Computed values

Task: estimate the DFT-LDA result for cubic CsO4Cl (F-43m, no. 216).
Answer: computed minimum direct band gap 5.443 eV

Task: estimate the LDA+U result for Sn2ZrTiO6 (P4/mmm).
Answer: computed minimum direct band gap 1.540 eV

Q: What does r²SCAN give for Cr2VO6 (Cmmm, no. 65)?
A: The magnetization M is 0.6 μB/atom.

Q: What does PET-OMat-S (machine-learned potential) give for In6P2As3Sb (P3m1)?
A: The mean atomic volume is 24 A^3/atom.

Q: What does PET-OMat-S (machine-learned potential) give for BaSrGa4Te8 (C2)?
A: The mean atomic volume is 35 A^3/atom.

Task: estimate the GGA-PBEsol result for VWO4 (Cmmm, no. 65) (spins alternating (001) planes) (remark: doubtful: it includes the strain energy of another functional's geometry).
Answer: energy difference E − EFM (reference initialized as FM) -35.65 meV per V atom

Task: estimate the r²SCAN result for PbTi2SnO6 (P4mm) (+1.5% biaxial strain in the (110) plane, other dimensions held).
Answer: computed minimum direct band gap 2.360 eV

Task: estimate the DFT-LDA result for B2 AlIr (Pm-3m, no. 221) (-2% uniaxial strain along [111]).
Answer: unit-cell parameter a 2.969 Å, ρ_calc 13.91 g/cm^3, average distance from each atom to its closest neighbor 2.527 Å, smallest first-neighbour distance of iridium 2.527 Å, maximum first-shell Ir–neighbour separation r_max 2.586 Å and avg. transverse strain εT 0.543 %
As measured, unstrained AlIr (Pm-3m) has a = 2.983 Å (powder). As measured, unstrained AlIr (Pm-3m) has a density of 13.709 g/cm³ (X-ray).

Task: estimate the revTPSS result for Ru2CoNiAl4 (R-3m).
Answer: mean atomic volume 12 A^3/atom

Task: estimate the GGA-PBEsol result for AlIn5As6 (P-4m2, no. 115) (at 6 GPa).
Answer: directionally averaged hole effective mass (harmonic mean) 0.070 m0

Q: What does PET-MAD-S 1.6+D3(BJ) (machine-learned potential) give for AlB7P8 (Pmm2, no. 25)?
A: The E_form is 0.0 eV/atom.

Q: What does r²SCAN give for cubic BiK3?
A: The mean atomic volume is 40 A^3/atom.
In experiments on BiK3 (P63/mmc), the volume is 45.17 Å³/atom (diffraction).

Task: estimate the rev-vdW-DF2 result for TiCdH3F3 (Pmmm, no. 47) (+2.4% uniaxial strain along [010]).
Answer: computed band gap Eg 0.0 eV

Q: What does SevenNet-l3i5 (machine-learned potential) give for InAlS3 (P63/mmc)?
A: The elastic constant C44 is 39.40 GPa, the Poisson's ratio (Hill) is 0.343, the vL (polycrystal) is 5.600 km/s, the polycrystalline shear wave velocity is 2.737 km/s and the Debye characteristic temperature from elastic data is 330.6 K.

Task: estimate the r²SCAN result for MgFBr (P63/mmc, no. 194).
Answer: mean atomic volume 23 A^3/atom

Q: What does GGA-PBE give for ordered In0.5Ga0.5P (R-3m, no. 166)?
A: The unit-cell parameter a is 3.783 Å, the unit cell dimension c is 18.55 Å, the ρ_calc is 5.341 g/cm^3 and the average distance from each atom to its closest neighbor is 2.637 Å.

Task: estimate the DFT-LDA result for anatase-type ZrO2.
Answer: unit-cell parameter a 3.976 Å, unit cell dimension c 10.60 Å, ρ_calc 4.883 g/cm^3 and average distance from each atom to its closest neighbor 2.054 Å
Experimentally, ZrO2 (phase not stated) has a density of 5.76 g/cm³.

Task: estimate the optB88-vdW result for AlSb (P4/nmm, no. 129).
Answer: E_form 0.2 eV/atom
As measured, AlSb (cubic, F-43m) has a formation enthalpy of -50.2 kJ/mol, or -0.26 eV/atom (298 K).

Task: estimate the GGA-PBEsol result for YSc2In2N5 (Imm2).
Answer: Debye characteristic temperature from elastic data 597.3 K

Task: estimate the GGA-PBE result for VMoTe4 (P-6m2, no. 187).
Answer: magnetization M 0.2 μB/atom

Q: What does GGA-PBE give for Ti2Ni2N3F3 (R3, no. 146) (remark: doubtful: the gap is so narrow that the bands may be inverted)?
A: The directionally averaged hole effective mass (harmonic mean) is 3.700 m0.

Task: estimate the PBE0@PBE result for HfSiO4 (F-43m, no. 216).
Answer: computed band gap Eg 7.1 eV
In the lab, HfSiO4 (amorphous) shows a band gap of 6.0 eV.

Task: estimate the PET-OMat-S+D3(BJ) (machine-learned potential) result for Cd4SSeTe2 (P-42m).
Answer: isotropic shear modulus μ (Hill approximation) 12.69 GPa, Hill-averaged Young's modulus 34.89 GPa, elastic constant C11 57.22 GPa, elastic constant C12 42.36 GPa, elastic constant C13 41.15 GPa and elastic constant C33 55.13 GPa

Task: estimate the MACE-MPA-0 (machine-learned potential) result for CSiO4 (F-43m, no. 216).
Answer: E_form -1.8 eV/atom

Task: estimate the RPBE+U result for rutile GeO2 (P42/mnm) (at 4.5 GPa).
Answer: directionally averaged hole effective mass (harmonic mean) 1.341 m0

Q: What does MACE-MPA-0 (machine-learned potential) give for CuCo2Hf (P3m1, no. 156)?
A: The lowest optical-branch frequency at the BZ center (negative for an imaginary mode) is 42.31 cm-1.

Q: What does GGA-PBEsol give for MgSiO3 (C2/m, no. 12)?
A: The average electron effective mass is 0.39 m0.

Q: What does GGA-PBE give for CsO3Cl (Pmn21, no. 31) (+3% biaxial strain in the (100) plane)?
A: The maximum first-shell Cl–neighbour separation r_max is 1.513 Å and the (100) out-of-plane strain is -2.120 %.

Task: estimate the GGA-PBEsol result for ordered AlP0.5Sb0.5 (P4/mmm, no. 123) (at 3 GPa).
Answer: ΔV/V0 -3.374 %

Task: estimate the GGA-PBEsol result for cubic Cr2NiO4 (+1.5% biaxial strain in the (001) plane).
Answer: average DOS within approximately ±0.4 eV of the Fermi level 0.507 states/eV per atom, spin polarisation of the electronic states near the Fermi level 97.57 %, largest single-site spin moment (m_max) 2.645 μ_B, strain energy 1.990 meV atom⁻¹ and average in-plane stress (tensile positive) 2.549 GPa
As measured, unstrained Cr2NiO4 (Fddd) has an ordered moment of 1.83 μB (for Ni, 2 K, neutron powder diffraction).

Task: estimate the rSCAN result for B2NAs (P-4m2, no. 115) (+1% biaxial strain in the (110) plane).
Answer: mean atomic volume 10 A^3/atom

Q: What does GGA-PBE give for AlInSc6N8 (Pmmm, no. 47) (+1.5% uniaxial strain along [100])?
A: The mean atomic volume is 11 A^3/atom.